DFT results

According to GAM, the MgTiIrGa (110) surface (space group F-43m, No. 216) (10.9 Å slab) has a work function of 3.83 eV. At the GAM level, Te-site Bi (next to 3 Pb and 3 Sn) in MgPb3Sn2Te6 (space group P-1, No. 2) (1 out of 18) (remark: doubtful: it includes the strain energy of another functional's geometry) shows a substitution energy E_sub of 1.38 eV. According to r²SCAN+D3(BJ), Te substituting for Se (6-fold site) in Bi8Se3 (space group C2/m) (1 in 9) has a lattice parameter a of 7.599 Å, a lattice parameter b of 4.367 Å, a lattice constant c of 21.75 Å, an average distance from the impurity site to the 6 nearest atoms of 3.183 Å and a change in average atomic volume of 0.859 %. At the SOGGA level, NbRu3Si2 (space group P4/mmm, No. 123) (remark: doubtful) shows a DOS near EF (about ±0.4 eV) of 0.561 states/eV per atom. According to DFT-r2SCAN, the neutral N interstitial in Sr10Si10O (space group C2/m, No. 12) (42-atom cell, chemical potentials of the pure elements) has an E_f of -1.25 eV. At the DFT-PBEsol level, a neutral Po vacancy in Cs2PoBr6 (space group Fm-3m) (36-atom cell) shows a total spin moment ms of the cell of 4 Bohr magnetons and a maximum spin magnetic moment on a single atom of 0.572 Bohr magnetons. According to DFT-PBEsol, a neutral Mg-on-Si antisite in a sheet of MgSnSi2O6 (30-atom cell) (remark: doubtful) has an ionization energy of 4.55 eV. According to DFT-PBEsol, Mg-site Ag (site 1 of 3) in Mg3SeTe2 (space group Cc, No. 9) (1 out of 18) has a total spin moment ms of the cell of 0.961 Bohr magnetons and a maximum spin magnetic moment on a single atom of 0.166 Bohr magnetons. According to DFT-r2SCAN, Ti4O (space group Pmmm, No. 47) has a lattice parameter a of 4.455 Å, a lattice parameter b of 5.782 Å and a lattice constant c of 8.222 Å. At the HSEsol level, Ag3VS3Se (space group R3m, No. 160) shows a median photon energy hν for optical transitions of 5.221 eV. According to OFR2, PdGaAl (space group I4mm, No. 107) has a DOS near EF (about ±0.2 eV) of 0.235 states/eV per atom and a ⟨vF⟩ of 10.17 10⁵ m/s. At the EAM (force field) level, Zr7TiCo2Ag6 (space group I4mm, No. 107) shows a cell volume per atom of 18.9 Å3/atom. According to SevenNet-l3i5 (machine-learned potential), Hf6AlAs2 (space group P-62m, No. 189) has a heat of formation of -0.59 eV atom⁻¹. According to DFT-r2SCAN, Mg2Sn5 (space group P4/mbm, No. 127) has a cell volume per atom of 25.4 Å3/atom. At the BLYP level, the CaHg2 (11-20) surface (space group P6/mmm, No. 191) (9.8 Å slab) (remark: doubtful) shows a DOS near EF (about ±0.2 eV) of 0.608 states/eV per atom. According to DFT-HSE06, a film, in (100) orientation, of CsRbCaCl4 (about 8 Å thick, with barium in place of the outermost calcium) has an ionization energy of 7.03 eV. According to SevenNet-0 (machine-learned potential), a neutral Co antisite on the Al site (next to 6 Al and 4 Co) in ScCo4Al8 (space group I4/mmm, No. 139) (26-atom cell, chemical potentials of the pure elements) has an E_f of 0.42 eV. At the PBEsol+SOC level, the NaCl-type americium phosphide (001) surface (14.0 Å slab) shows a computed band gap Eg of 0.00 eV. According to DFT-HSE06, Ta5NbW6 (space group Immm, No. 71) has a computed band gap Eg of 0.00 eV. According to DFT-r2SCAN, a neutral Sc-site vacancy in Sc4PS4 (space group I4/m, No. 87) (calculated in a cell of 36 atoms) has an avg. 1NN radial relaxation around the defect (+ outward, − inward) of 0.056 Å and a largest host-atom relaxation distance of 0.101 Å. According to MS-PBEl, a neutral Ca-site vacancy in Ca2VO3 (space group C2/m, No. 12) (calculated in a cell of 48 atoms) has a total spin moment ms of the cell of 0.089 Bohr magnetons and a maximum spin magnetic moment on a single atom of 2.459 Bohr magnetons. According to DFT-PBEsol, A15 V3Ge has a cell volume per atom of 13.1 Å3/atom. Measurements on V3Ge (Pm-3n) find a volume of 13.65 Å³/atom (diffraction). At the PBEsol+DMFT level, Mn-site Re in L21 Co2MnGa (25% Re-doped) shows a largest lasting magnetic moment of any d shell in the paramagnetic regime of 3.449 Bohr magnetons and a maximum short-time (τ = 0) d-shell moment of 3.626 Bohr magnetons. At the DFT-PBEsol level, Hf2FeIr2CoGa2 (space group P-4m2, No. 115) shows a DOS near EF (about ±0.4 eV) of 0.422 states/eV per atom, a spin polarization near EF of -0.76 %, a VRH shear modulus G of 75.31 GPa, an isotropic Young's modulus in the Voigt–Reuss–Hill (VRH) scheme of 202.1 GPa, a c11 of 328.9 GPa and a c12 of 128.2 GPa.